Computed values

r²SCAN predicts that cubic MoAu<sub>2</sub> (space group Fd-3m, No. 227) (remark: doubtful: two programs disagree under PBEsol) has a resistivity times mean free path, ρλ (mean over directions) of 9.982 10⁻¹⁶ Ω m².
PET-OMAD-S (machine-learned potential) predicts that Au2In3Sb (space group R3m) has an elastic constant C44 of 8.07 GPa, a Poisson's ratio (Hill average) of 0.451, a longitudinal speed of sound in a polycrystal of 2.845 km/s, a transverse speed of sound in a polycrystal of 0.853 km/s and an elastic Debye temperature of 100.4 K.
MEAM (force field) gives aluminum nitride (+0.5% uniaxial strain parallel to [0001]) an energy relative to the unstrained cell of 0.201 meV/atom and a uniaxial stress, positive in tension of 1.232 GPa.
r²SCAN predicts that Ge5SSeTe3 (space group Cm) (+2% biaxial strain parallel to (001)) has a lowest optical phonon at the zone centre (negative if imaginary) of 32.82 cm⁻¹.
r²SCAN predicts that Mg2Si2PSb3 (space group C2) (remark: doubtful) has a static dielectric constant of 12.3.
HISS gives tetragonal Ni<sub>2</sub>AuAl (space group P4/mmm, No. 123) a calculated band gap of 0.00 eV.
GW (G0W0@r²SCAN) predicts that double perovskite Cs2NaYI6 (space group Fm-3m, #225) has a calculated smallest direct gap of 5.536 eV. As measured, Cs2NaYI6 (P21/c) has an optical gap of 3.65 eV (powder, diffuse reflectance).
PET-OMat-S+D3(BJ) (machine-learned potential) gives In2Se2BrI (space group Cm) a bulk modulus of 17 GPa.
PET-OMat-S (machine-learned potential) predicts that tetragonal Ga<sub>2</sub>GeSe (space group I-42d, No. 122) (under 4 GPa pressure) (remark: without LO-TO splitting) has a highest zone-center phonon frequency of 300 cm-1.
GGA-PBEsol gives cubic ZrFeIrIn (space group F-43m, No. 216) (cell parameters taken from TiFeIrIn) (remark: without LO-TO splitting) a highest zone-center phonon frequency of 250 cm-1.
GGA-PBEsol gives AgCl6IrTl2 (space group P-3m1) (in the unit cell of Cs2AgIrCl6) (remark: without LO-TO splitting) a highest zone-center phonon frequency of 317 cm-1.
HSE predicts that cubic Mg<sub>4</sub>LaY (space group F-43m, No. 216) has a volume of 27.3 Å³/atom.